1. monoclinic FePS3 (No. 12): PET-OMat, harmonic, on a structure that the potential relaxed and DFT didn't (remark: without LO-TO splitting) highest-frequency Γ mode without LO–TO splitting 550 cm-1 [measured: highest zone-centre phonon = 580 cm⁻¹ (at room temperature, by Raman scattering, on a single crystal)]